DFT results

| formula | space group | case | method | remark | highest optical phonon frequency at Γ [cm⁻¹] | experiment |
|---|---|---|---|---|---|---|
| cubic GaAs | - | +2.25% shear strain between [110] and [001] | MACE-MPA-0 (machine-learned potential) | without LO-TO splitting | 249 | unstrained GaAs (F-43m): highest zone-centre phonon = 269.1 cm⁻¹ (polycrystal, 295 K, micro-Raman) |
| Ta2B | P-3m1, trigonal | - | MACE-MPA-0 (machine-learned potential) | without LO-TO splitting | 530 | - |
| MoSiC2 | P3m1, trigonal | - | DFT (r2SCAN) | without LO-TO splitting | 778 | - |
| BAlAs2 | P-4m2, tetragonal | - | DFT (PBE) | without LO-TO splitting | 592 | - |
| Sn4Ni3Co | R3, rhombohedral | - | DFT (PBE) | without LO-TO splitting | 190 | - |
| VZrSi2 | Pmc21, orthorhombic | - | MACE-MPA-0 (machine-learned potential) | without LO-TO splitting | 434 | - |
| Ba2SbI | P4/mmm, tetragonal | - | DFT (PBE) | without LO-TO splitting | 108 | - |
| Ga2InP3 | P3m1, trigonal | -2.4% biaxial strain in the (11-20) plane | DFT (PBE) | without LO-TO splitting | 376 | - |
| Cr7W | P2/m, monoclinic | - | PET-OMat-S (machine-learned potential) | without LO-TO splitting | 330 | - |
| Sc3In2N5 | I4/mmm | - | PET-OMAD-S (machine-learned potential) | without LO-TO splitting | 605 | - |
| monoclinic Li2ZrO3 | C2/c | - | DFT (PBEsol) | without LO-TO splitting | 723 | - |
| B2 AlRu | - | - | DFT (PBEsol) | without LO-TO splitting | 323 | - |
| NaCl | Fm-3m, cubic | on the lattice of NaBr | PBE+D3 | without LO-TO splitting | 81 | NaCl (Fm-3m): highest zone-centre phonon = 164 cm⁻¹ (film, far-infrared transmission) |
| GaAlAsSb | P3m1 | -0.8% biaxial strain in the (0001) plane | DFT (PBE) | without LO-TO splitting | 318 | - |
| Hg5S4Te | I-4m2, tetragonal | - | PET-OMat-S (machine-learned potential) | without LO-TO splitting | 239 | - |
| ZrGeO4 | P-4m2, tetragonal | - | DFT (LDA) | without LO-TO splitting | 721 | ZrGeO4 (I41/a): highest zone-centre phonon = 802 cm⁻¹ (powder, Raman spectroscopy) |
| Al2S2Se | P-3m1, trigonal | - | PBE+D3(BJ) | without LO-TO splitting | 512 | - |
| Ag2ClI | P3m1 | - | GFN1-xTB (tight binding) | without LO-TO splitting | 192 | - |
| BiAuK2I6 | Fm-3m, cubic | - | PET-OMAD-S (machine-learned potential) | without LO-TO splitting | 135 | - |
| hcp Y | P63/mmc, hexagonal | +2.4% biaxial strain in the (0001) plane, other dimensions held | DFT (PBEsol) | without LO-TO splitting | 154 | - |
| Hg3BeS3Te | Pmm2, orthorhombic | - | MACE-MPA-0 (machine-learned potential) | without LO-TO splitting | 432 | - |
| Ti2ZrHfO8 | Cmm2, orthorhombic | -0.5% uniaxial strain along [100] | PET-MAD-S 1.6 (machine-learned potential) | without LO-TO splitting | 801 | - |
| Ti2SrBaO6 | Cm, monoclinic | -1% biaxial strain in the (001) plane | MACE-MPA-0+D3(BJ) (machine-learned potential) | without LO-TO splitting | 775 | - |
| MoSi2-type Hf2Cu | I4/mmm | - | DFT (PBEsol) | without LO-TO splitting | 162 | - |